Computed values

We ran r²SCAN on Cs2AlH3 in #63 and found that its volume is 26.6 Å³/atom.
When LiCuSnBr6 in #146 is calculated with HSEsol, the magnetic moment is 0.00 μB/atom.
When KZnSb in P63/mmc is calculated with HSE, the calculated least direct gap is 1.33 eV.
We ran r²SCAN+rVV10 on RbK2Au3As2 in R-3m and found that its shear modulus is 13 GPa and its Young's modulus is 34 GPa.
We ran r²SCAN on Ba2Zn3As2O2 in I4/mmm and found that its electronic permittivity by r2SCAN is 8.54.
When RbK2Cd3Sb3 in #189 (element: K) is calculated with PBEsol, harmonic, the root-mean-square displacement of K along one axis at 298 K by PBEsol is 0.185 Å.
When CaAl2S4 in #82 is calculated with PET-MAD, harmonic (on a structure that the potential relaxed and DFT didn't), the lowest optical phonon at Γ (negative if imaginary) by a learned potential is 99 cm⁻¹, the highest phonon at Γ without the LO shift by a learned potential is 469 cm⁻¹, the lowest phonon among the waves that double the cell (negative if imaginary) by a learned potential is -43 cm⁻¹, the most imaginary phonon (negative, or 0 if there is none) by a learned potential is -49 cm⁻¹ and the top of the phonon spectrum by a learned potential is 529 cm⁻¹.
We ran r²SCAN on BaPtCl4 in #131 and found that its density is 4.09 g/cm³ and its cohesive energy is 3.89 eV/atom.
We ran r²SCAN on LiFeP in #129 and found that its formation energy is -0.60 eV/atom.
We ran r²SCAN on ThPt2 in P4/nmm (no spin) and found that its volume is 21.2 Å³/atom.
We ran r²SCAN on Mn3CN in #107 and found that its largest atomic moment is 3.20 μB, its magnetisation is 0.00 T, its size of the spin polarisation at Fermi level is 0.0 % and its lead of parallel spins over the best other order is -175.4 meV per magnetic atom.
When Ca2LaAl4B12 in P4/mmm is calculated with GGA-PBE, the magnetic moment is 0.00 μB/atom.
We ran r²SCAN on Lu3BC in #221 and found that its formation energy is -0.02 eV/atom.
When BiCuF6 in #148 is calculated with r²SCAN, the density is 5.59 g/cm³, the energy above competing phases is 31 meV/atom and the cohesive energy is 3.54 eV/atom.
When SbTeI in #62 is calculated with r²SCAN+rVV10, the density is 5.86 g/cm³, the energy above competing phases is -26 meV/atom and the cohesive energy is 2.51 eV/atom. As measured, it has a density of 5.96 g/cm³ (298 K, X-ray).
When RbC6F in #164 is calculated with r²SCAN+rVV10, the density is 2.87 g/cm³, the energy above competing phases is 69 meV/atom, the cohesive energy is 6.66 eV/atom and the states at Fermi level is 0.00 per eV per atom.
We ran r²SCAN on Rh4Pt2Al7 in #166 and found that its density is 8.89 g/cm³, its energy above competing phases is 6 meV/atom, its cohesive energy is 5.62 eV/atom and its states at Fermi level is 0.26 per eV per atom.
We ran r²SCAN on K2NaNbO2(O2)2 in #4 and found that its formation energy is -1.84 eV/atom.
We ran r²SCAN on Eu2YBe2Si4 in #164 and found that its largest atomic moment is 6.73 μB, its magnetisation is 0.97 T, its size of the spin polarisation at Fermi level is 43 % and its lead of parallel spins over the best other order is 9 meV per magnetic atom.
When Ru2TiSi in #225 is calculated with GGA-PBE, the shear modulus is 131.8 GPa and the Young's modulus is 336 GPa.
We ran GGA-PBE on LiBe3CrS5 in #156 and found that its largest atomic moment is 2.51 μB, its magnetisation is 0.00 T and its lead of parallel spins over the best other order is -55 meV per magnetic atom.
When SnSiO3 in R3m is calculated with GGA-PBE, the calculated band gap is 0.41 eV.
We ran r²SCAN on GeNb2O7 in #15 and found that its formation energy is -2.52 eV/atom.
We ran r²SCAN on La2SiO4(CN2) in #14 and found that its volume is 13.4 Å³/atom.
When ScBC in P63/mmc is calculated with rev-vdW-DF2, the formation energy is -0.70 eV/atom.
We ran r²SCAN on Tm2S3 in P-1 and found that its volume is 24.3 Å³/atom. Measurements on Tm2S3 (R-3c) find a volume of 24.11 Å³/atom (diffraction).
We ran r²SCAN on CsBiF6 in #148 and found that its calculated band gap is 3.98 eV.
When Cu4TiSe4 in P-43m is calculated with HSEsol, the calculated band gap is 2.15 eV. Experiment gives Cu4TiSe4 (P-43m) a smallest direct gap of 1.35 eV (cubic, Cu-disordered, powder, UV-Vis spectrophotometry).
We ran r²SCAN on InGaSe2 in #160 and found that its electronic permittivity by r2SCAN is 7.12.
When Ba2CoO3I in Pmc21 is calculated with r²SCAN+U+rVV10, the formation energy is -2.17 eV/atom.
We ran r²SCAN on the (210) surface plane of YHg in #221 and found that its surface energy is 1.19 J/m2.
When Mg3FeO4 in #166 is calculated with r²SCAN+U, the formation energy is -2.63 eV/atom.